ikunolite (Bi4S3) (space group R-3m) | hybrid DFT (HSE06) | calculated bandgap energy: 0.00 eV
Ni3Fe (space group I4/mmm, #139) | HSEsol | calculated bandgap energy: 0.00 eV
Cr2CaS4 (space group P2/m, #10), ferromagnetic alignment | SOGGA11-X | calculated bandgap energy: 3.56 eV
URe2 (space group P63/mmc), +3% uniaxial strain along [0001] | DFT (r2SCAN) | calculated bandgap energy: 0.00 eV
C-type scandia | hybrid DFT (HSE06) | calculated bandgap energy: 5.67 eV [expt.: band gap = 6.3 eV]
ZrRhAl (space group P-62m) | DFT-PBEsol | calculated bandgap energy: 0.00 eV
TaZr2Sb (space group P4/mmm, #123) | hybrid DFT (HSE06) | calculated bandgap energy: 0.00 eV
C2H9N4O4Bi (space group Cc, #9) | HSE06+D3 | calculated bandgap energy: 4.88 eV
Rb5AgO2Te (space group P4/mmm) | GW (G0W0 from HSE06) | calculated bandgap energy: 2.88 eV
Zr2S (space group P63/mmc, #194), at 5 gigapascals | HSE12s | calculated bandgap energy: 0.00 eV
L12 Pd3Fe, at 2.5 gigapascals | PBEsol+DMFT | calculated bandgap energy: 0.00 eV [expt.: Pd3Fe (Pm-3m) at ambient pressure: band gap = 0 eV (a metal, no gap)]
AlB2N2P (space group P3m1, #156), at 2 gigapascals | GLLB-SC | calculated bandgap energy: 0.70 eV
Nb3TiC4 (space group Pmm2, #25) | hybrid DFT (HSE06) | calculated bandgap energy: 0.00 eV
Nb3Ti3C4 (space group P3m1, #156), same cell size and shape as Ti3Cr3C4 | hybrid DFT (HSE06) | calculated bandgap energy: 0.00 eV
RhPt6Co4Fe (space group Pmm2, #25) | vdW-DF | calculated bandgap energy: 0.00 eV
TlC4O2F2 (space group P-1, #2), under uniaxial strain of +1.5% in the [010] direction | B3PW91 | calculated bandgap energy: 4.38 eV